Computed values

crystal	symmetry	system	theory	computed band gap [eV]	expt.
V₂SiSe₅	P2₁/m, no. 11	-	r2SCAN+rVV10	0.50	-
molybdenum selenide MoSe₃	P1̄, no. 2	no spin	r2SCAN+rVV10	0.00	-
sodium iron aluminum oxide NaFeAl₄O₈	P2/m, no. 10	-	r2SCAN+U	2.42	-
Cu2OF2	C2/c	-	HSE06	3.82	-
nickel telluride NiTe₂	Pa3̄, no. 205	-	r2SCAN+rVV10	0.00	NiTe2 (P-3m1): band gap 0 eV (a metal, no gap)
aluminum boride Al₂B₅	P6/m, no. 175	-	r²SCAN	0.00	-
lithium rhodium boride Li₄Rh₂B	I4/mmm, no. 139	-	r²SCAN	0.00	-
CuTiTaO5	P21	-	HSE06	2.53	-
rubidium uranium oxide Rb₂UO₄	I4/mmm, no. 139	-	HSE06	3.87	-
CaTc(BO3)2	R-3	-	HSE06	3.61	-
Ag₇Mg₇Fe₃AlO₃F₂₇	P3, no. 143	-	HSE06	2.84	-
CuFe5N4	P-4m2	-	r²SCAN	0.00	-
V5Tc5O24	P1	-	HSE06	1.13	-
strontium oxide SrO	Pm3̄m, no. 221	-	DD-r2SCANH with spin-orbit coupling	5.37	SrO (Fm-3m): band gap 5.8 eV
P₃NO₉	Cc, no. 9	-	HSE06	4.01	-
ZrTaV2Se6	P-3c1	-	r2SCAN+rVV10	0.00	-
zinc gallium nitride ZnGaN₂	R3̄m, no. 166	-	r²SCAN	0.08	-
K3CaY3Te7	R3m	-	HSE06	1.14	-
manganese molybdenum oxide MnMo₂O₄	Ima2, no. 46	-	HSE06	2.68	-
InSbO₃	P2₁/c, no. 14	-	r2SCAN+rVV10	1.37	-
zirconium niobium oxide ZrNbO₄	C2/m, no. 12	-	HSE06	1.39	-
Sc2SnSiSe6	P-1	-	r2SCAN+rVV10	1.41	-
TaC₂O₆	P1, no. 1	-	r2SCAN+rVV10	1.01	-
Ta2MnNi6Ga3	I4/mmm	-	r²SCAN	0.00	-